r2SCAN+D3(BJ) predicts that brownmillerite-type C2A has a static relative permittivity of 11.1.
HSE predicts that RbAgTe (P4/nmm) has a calculated Eg of 1.58 eV.
r2SCAN+SOC predicts that Sc2HfVO (P4/mmm) (remark: not the ground state) has a density of states within about 0.2 eV of the Fermi energy of 0.747 states/eV per atom, a largest on-site spin moment of 2.048 Bohr magnetons and a magnitude of the largest atomic orbital magnetic moment of 0.100 Bohr magnetons.
optB88-vdW gives ordered HgS0.25Se0.25Te0.5 (I-42m) (uniaxial ε_[110] = +2.4%, ε⊥ = 0) a strain-induced change in total energy of 3.870 meV per atom and a longitudinal stress in uniaxial tension (+) or compression (−) of 1.593 GPa.
r²SCAN gives Au2Al (P2_1/m) a density of states within about 0.2 eV of the Fermi energy of 0.217 states/eV per atom.
SevenNet-0 (machine-learned potential) gives La2Al2O2Se3S (Pmc2_1) (with the lattice vectors of La2Ga2O2Se3S) a lowest zone-center optical phonon frequency (negative if imaginary) of 41.91 cm⁻¹.
HISS gives ScIrGa2 (Cmcm) a mean atomic volume of 16.6 Å³/atom.
r²SCAN predicts that ordered AlP0.75Sb0.25 (R3m) (+2.4% [0001] uniaxial strain) has a lowest zone-center optical phonon frequency (negative if imaginary) of 60.95 cm⁻¹, a Tr(κL)/3 at room temperature of 33.76 W/mK, an in-plane (⊥ c) lattice thermal conductivity at room temperature of 43.51 W/mK and an orientation-averaged phonon thermal conductivity at room temperature for isotopically pure material of 34.12 W/mK.
MACE-MPA-0+D3(BJ) (machine-learned potential) predicts that 2H-copper aluminum dioxide (under biaxial strain of -2.4% in the (11-20) plane) has a mean atomic volume of 9.8 Å³/atom. Experiment gives unstrained CuAlO2 (P63/mmc) a volume of 9.99 Å³/atom (diffraction).
GGA-PBEsol predicts that RhAsSe (P2_13) has a ΔHf of -0.62 eV/atom.
GGA-PBEsol predicts that Nb6InSn (Pm-3) (+2% [001] uniaxial strain) has a mean atomic volume of 18.3 Å³/atom.
optB88-vdW predicts that hcp palladium (remark: doubtful) has an intraband plasma energy for polarisation parallel to the basal plane of 6.409 eV. Measurements on Pd (Fm-3m) find a plasma energy of 6.5 eV (crystalline, Drude fit).
PET-OMat-S (machine-learned potential) predicts that VNb2Pt (P4_2/mmc) has a lowest zone-center optical phonon frequency (negative if imaginary) of 94.22 cm⁻¹.
HSE gives CsOsF6 (caesium hexafluoroosmate(V)) (R-3m) (+2.4% shear deformation between [1-100] and [11-20]) a calculated Eg of 3.70 eV.
mBEEF predicts that K2NaInI4 (P2/m) has a ΔHf of -1.40 eV/atom.
GGA-PBEsol gives ScIn3O6 (R3) an average electron effective mass of 0.27 mₑ.
GGA-PBEsol predicts that NbMoCN (P-6m2) has a lowest zone-center optical phonon frequency (negative if imaginary) of 132.5 cm⁻¹, an e-ph resistivity at room temperature (I ∥ ab) of 39.45 micro-ohm cm, a phonon-limited resistivity along the c axis at room temperature of 81.45 micro-ohm cm, an electron-phonon coupling constant λ of 0.496 and an electron mean free path λ (300 K) of 4.612 nm.
r²SCAN gives ordered Sc0.4In0.4Al0.2N (R3m) (remark: without LO-TO splitting) a highest Γ-point phonon frequency of 679 cm⁻¹.
sX-LDA predicts that Sn2HfSiO6 (R3) (under biaxial strain of -2% in the (0001) plane) has a calculated Eg of 2.11 eV.
GGA-PBEsol predicts that Sc2Co3Al (R-3m) (remark: without LO-TO splitting) has a highest Γ-point phonon frequency of 448 cm⁻¹.
GGA-PBEsol predicts that Fr2CuAgS4 (Amm2) has a mean atomic volume of 36.6 Å³/atom.
r2SCANh predicts that 6H-zinc monosulfide (P = 3 GPa) has a calculated Eg of 3.60 eV. When ZnS (6H, P63mc) at ambient pressure is measured, the band gap is 3.84 eV.
r²SCAN predicts that CdAlSbTe (R3m) has a mean atomic volume of 32.0 Å³/atom.
GGA-PBEsol gives Sc5Co4Ni (P4/mmm) (uniaxial ε_[100] = +2.4%, ε⊥ = 0) a calculated Eg of 0.00 eV.